LDA gives orthorhombic ordered Ga0.5Al0.5As (space group Pmn21) a calculated band gap of 1.05 eV.
GW (G₀W₀@HSE06) predicts that trigonal silicon carbide (space group P3m1) (+1.5% biaxial strain in the (11-20) plane) has a calculated band gap of 2.87 eV. Experiment gives unstrained SiC (α (mainly 6H), P63mc) a band gap of 2.86 eV (298 K).
r²SCAN predicts that monoclinic ordered GaAs0.2Sb0.8 (space group Cm) has a formation energy from the elements of -0.26 eV/atom.
GGA-PBEsol predicts that cubic CdAl2 (space group Fm-3m) has a formation energy from the elements of 0.23 eV/atom.
r2SCAN+D3(BJ) gives monoclinic ordered Hf0.5Zr0.5S2 (space group P2/m) (-1% uniaxial strain along [010]) a mean atomic volume of 22.7 Å³/atom.
GGA-PBEsol gives orthorhombic InAlAsSb (space group Pmm2) (at 2 GPa) a mean atomic volume of 27.5 Å³/atom.
PET-OMAD-S (machine-learned potential) predicts that SrTe2 (space group I4/mcm) has a mean atomic volume of 33.3 Å³/atom.
MACE-MPA-0+D3(BJ) (machine-learned potential) predicts that InAlPAs (space group Pmm2) (-3.6% biaxial strain in the (010) plane, other dimensions held) has an energy relative to the unstrained structure of 39.57 meV per atom and an avg. in-plane stress (+ = tension) of -7.839 GPa.
HSE predicts that cubic Ti6PtSn (space group Pm-3) (remark: doubtful: it includes the strain energy of another functional's geometry) has a formation energy from the elements of -0.51 eV/atom.
LDA gives monoclinic CdPb3SSeTe2 (space group Cm) a formation energy from the elements of -0.40 eV/atom.
HSE gives Zn4Sb2IBr (space group I-4) (on the lattice of Zn4As2IBr) a calculated band gap of 2.09 eV.
optB88-vdW predicts that tetragonal MgTi2Mo (space group P4/mmm) has an electronic DOS in a window of about ±0.2 eV centered on the Fermi energy of 1.090 states/eV per atom and a ⟨v_F⟩ of 2.560 10⁵ m/s.
PET-OMat-S (machine-learned potential) predicts that orthorhombic Ca2RhCuGa (space group Imm2) (at 0.5 GPa) (remark: without LO-TO splitting) has a maximum zone-center phonon frequency (no LO-TO splitting) of 221 cm-1.
HSE12 predicts that tetragonal Nb2Ni (space group I4/mcm) has a compression modulus of 214 GPa.
GGA-PBEsol predicts that BeCdSn2SbAs3 (space group Cm) (-1.2% biaxial strain in the (001) plane) has an energy relative to the unstrained structure of 1.934 meV per atom and an avg. in-plane stress (+ = tension) of -1.003 GPa.
GGA-PBEsol gives CuS (space group P63mc) a mean atomic volume of 16.8 Å³/atom. When CuS (P63/mmc) is measured, the volume is 16.82 Å³/atom (55 K, diffraction).